CaIr2SiP (I4mm) by DFT-LDA => DOS within ~0.2 eV of E_F 0.317 states/eV per atom
Mn2InAl (P4/mmm) by HSE06 hybrid DFT (remark: doubtful) => modulus of rigidity (Hill average) 29.77 GPa, Hill Young's modulus E_H 77.10 GPa, C11 119.6 GPa, C12 29.99 GPa, C13 45.51 GPa, C33 85.10 GPa
hexagonal intermetallic NbZn₂ (P6/mmm) by r2SCAN+rVV10 => volume per atom 15.2 A^3/atom [observed: NbZn2 (P63/mmc): volume 15.02 Å³/atom (diffraction)]
trigonal Sn₃SeS₅ (P3m1) by r2SCAN meta-GGA (remark: doubtful: it includes the strain energy of another functional's geometry) => heat of formation -0.49 eV per atom